Simulation summary

anti-CdCl2-type Cs2O (R-3m), -1% biaxial strain in the (0001) plane by DFT-PBEsol (remark: without LO-TO splitting) → highest Γ-point phonon frequency 295 1/cm
HgSbSeS2, 2D form, strained +0.8% along both in-plane axes by HSE06@PBE → theoretical E_gap 1.91 eV
BaH2GeO4 (I-42d), at the lattice parameters of SrH2GeO4 by DFT (r2SCAN) (remark: doubtful) → directionally averaged hole effective mass (harmonic mean) 2.945 m_e
Cd2MgS3 (P3m1) by SevenNet-l3i5 (machine-learned potential) → isotropic shear modulus μ (Hill approximation) 15.83 GPa, Young's modulus (Voigt–Reuss–Hill average) 43.13 GPa, elastic tensor component C11 78.15 GPa, elastic tensor component C12 41.91 GPa, elastic tensor component C13 36.62 GPa, elastic tensor component C33 82.39 GPa
rock-salt NaI, +1% (111) biaxial strain, out-of-plane dimension fixed by PBE0 → theoretical E_gap 5.36 eV; vs measured: unstrained NaI (Fm-3m): band gap 5.89 eV
Nb2ZrN3 (P-3m1) by DFT (r2SCAN) → density of states within about 0.2 eV of the Fermi energy 0.410 states/eV per atom
NbTaN2 (P-6m2), +3% (0001) biaxial strain, out-of-plane dimension fixed by LDA (VWN) → theoretical E_gap 0.00 eV
sarcopside-type Ni3P2O8 (P21/c), at 6 GPa by DFT-PBEsol (remark: doubtful) → directionally averaged hole effective mass (harmonic mean) 1.819 m_e
Mo4W (Fmmm), ε_biax = -1% in the (001) plane by DFT-PBE → lattice parameter along the a axis 3.135 Å, b-axis lattice constant 4.439 Å, lattice constant c 22.57 Å, density 12.00 g/cm^3, ⟨d_NN⟩ 2.717 Å, shortest bond length from W to its first coordination sphere 2.717 Å
monoclinic WZnSr2O6 by HSE06@PBE → theoretical minimum vertical band gap 5.133 eV
sapphire (Al2O3), at 3 GPa by DFT-PBEsol (remark: without LO-TO splitting) → highest Γ-point phonon frequency 749 1/cm; vs measured: Al2O3 (corundum, R-3c) at ambient pressure: highest zone-centre phonon 751 cm⁻¹ (ceramic, Raman backscattering)
In3Al4P5As2 (Cm), +3.6% shear strain between [001] and [010] by DFT-PBE → theoretical E_gap 1.11 eV
AlGa2P3 (I-4m2) by GFN1-xTB (tight binding) (remark: without LO-TO splitting) → highest Γ-point phonon frequency 385 1/cm
GeSSe (Pc) by DFT-PBE (remark: doubtful: it includes the strain energy of another functional's geometry) → energy relative to the ordered I212121 structure 0.355 meV/atom
Zr4HfN5 (R-3m), ε_biax = -2% in the (0001) plane by DFT-PBE → strain perpendicular to the (0001) plane 1.712 %
Ti2Pb4Sb2O13 (Imm2) by DFT (LDA) → theoretical E_gap 1.18 eV